Calculated properties

| compound | space group | theory | result | expt. |
|---|---|---|---|---|
| ScKSiO$_{4}$ | No. 62 | r2SCAN meta-GGA | volume 13 Å³/atom | - |
| SrNi2GeAs | I4mm | DFT (PBEsol) | bulk modulus 84 GPa | - |
| LaSi$_{5}$ | No. 12 | HSE06 hybrid DFT | calculated band gap 0.0 eV | band gap 0 eV (a metal, no gap) |
| Y$_{2}$O$_{2}$Te (yttrium oxytelluride) | No. 139 | r2SCAN meta-GGA | net moment 0.0 μB/atom | - |
| UCa$_{3}$As$_{4}$ | No. 139 | r2SCAN+rVV10 | shear modulus 35 GPa; Young's modulus 89 GPa | - |
| AgBaAs | No. 194 | HSE06 hybrid DFT | calculated least direct gap 0.61 eV | - |
| Nb$_{2}$AgLaO$_{7}$ | No. 119 | derived from the RPA on formation and cohesion (on r2SCAN's orbitals) | formation energy per O atom by the RPA -4.20 eV | - |
| HfCoGa | P-62m | r2SCAN meta-GGA | volume 15 Å³/atom | - |